{"formula": "B2 CuTi", "case": "constrained to the TiRu lattice", "xc": "r²SCAN", "net moment [μB per atom]": 0.47}
{"formula": "Cd3Al2O6", "sg": "I4/mmm", "case": "at 6 GPa", "xc": "r²SCAN", "volume [Å³ per atom]": 10.9}
{"formula": "SnMgPb2Se4", "sg": "P2/m, #10", "case": "uniaxial ε_[010] = +2.25%, ε_⊥ = 0", "xc": "HISS", "calculated smallest direct gap [eV]": 0.340}
{"formula": "In2Zr3Si", "sg": "P4/mmm, #123", "xc": "LDA", "density of states within about 0.2 eV of the Fermi level [states/eV per atom]": 0.575}
{"formula": "AgPtY2", "sg": "Amm2, #38", "xc": "r²SCAN", "energy of formation [eV per atom]": -0.85}
{"formula": "V2Ni", "sg": "Fmmm", "xc": "optB86b-vdW", "density of states within about 0.2 eV of the Fermi level [states/eV per atom]": 0.998, "mean Fermi velocity [10⁵ m/s]": 3.343}
{"formula": "PtTiSi", "sg": "Pnma, #62", "xc": "LDA", "volume [Å³ per atom]": 14.3}
{"formula": "Pb3SnSe3Te", "sg": "R3m", "xc": "r²SCAN", "calculated band gap [eV]": 0.54}
{"formula": "Ca3As2P", "sg": "P-62m, #189", "case": "-0.75% uniaxial strain parallel to [0001]", "xc": "r²SCAN", "lattice constant a [Å]": 7.790, "lattice constant c [Å]": 5.804, "density [g/cm³]": 3.278, "mean distance to the nearest neighbour [Å]": 2.701, "shortest distance from As to its first shell of neighbours [Å]": 2.539, "longest distance from As to its first shell of neighbours [Å]": 2.539}
{"formula": "PbTlRh2Ca", "sg": "I4mm, #107", "case": "under 5 GPa", "xc": "PBEsol", "remark": "without LO-TO splitting", "top optical phonon [cm⁻¹]": 208}
{"formula": "Mg3Se2Te", "sg": "Imm2, #44", "xc": "AM05", "energy of formation [eV per atom]": -1.05}
{"formula": "SnPdSc", "sg": "F-43m, #216", "case": "constrained to the ScNiSn lattice", "xc": "r²SCAN", "electron-phonon coupling constant λ": 0.416, "electrons' mean free path at 300 K [nm]": 5.167}
{"formula": "AlZnY2", "sg": "Amm2, #38", "xc": "r²SCAN", "density [g/cm³]": 4.639, "mean distance to the nearest neighbour [Å]": 2.878, "lattice constant a [Å]": 4.390, "lattice constant b [Å]": 3.851, "lattice constant c [Å]": 11.44, "shortest distance from Zn to another atom [Å]": 2.691}
{"formula": "Sn4PtIr", "sg": "P4/mmm, #123", "case": "+1.6% (001) biaxial strain, out-of-plane dimension fixed", "xc": "SG4", "remark": "without LO-TO splitting", "top optical phonon [cm⁻¹]": 185}
{"formula": "Rh2PtNiAl4", "sg": "R-3m", "case": "+4.5% shear strain between [1-100] and [0001]", "xc": "BEEF-vdW", "calculated band gap [eV]": 0.00}
{"formula": "RbNCO", "sg": "R3m, #160", "xc": "SevenNet-0 (machine-learned potential)", "energy of formation [eV per atom]": -1.06}
{"formula": "InBaGeH", "sg": "P3m1, #156", "case": "constrained to the SrInGeH lattice", "xc": "r²SCAN", "lowest optical phonon at the zone centre (negative if imaginary) [cm⁻¹]": 102.9}
{"formula": "NiLaO3", "sg": "Imma, #74", "case": "[010]–[001] shear strain: +0.75%", "xc": "PBEsol", "density of states within about 0.2 eV of the Fermi level [states/eV per atom]": 0.367, "energy relative to the unstrained cell [meV/atom]": 0.149, "shear stress [GPa]": 0.580}
{"formula": "MgWF6", "sg": "Fm-3m", "xc": "MS-PBEl", "remark": "doubtful: the average over energy may be far from the value at the Fermi level itself, and can even change the other way", "density of states within about 0.2 eV of the Fermi level [states/eV per atom]": 1.857}
{"formula": "AuGaSeS", "sg": "C2", "xc": "TASK", "hole mass (harmonic mean over directions) [m_e]": 0.617}
{"formula": "Sr2BaS3", "sg": "Immm, #71", "xc": "PBEsol", "bulk modulus [GPa]": 41}
{"formula": "CuLiZr4", "sg": "Cmmm, #65", "xc": "r2SCAN+SOC", "calculated band gap [eV]": 0.00}
{"formula": "Be4RbAs3", "sg": "P4/mmm, #123", "xc": "r²SCAN", "volume [Å³ per atom]": 18.1}
{"formula": "VFe", "sg": "Pm-3m, #221", "case": "biaxial ε_∥ = -3%, (001) plane", "expt.": "unstrained VFe (Pm-3m): net moment 0.41 μB/atom (roughly)", "xc": "r2SCAN+SOC", "remark": "doubtful", "net moment [μB per atom]": 0.40}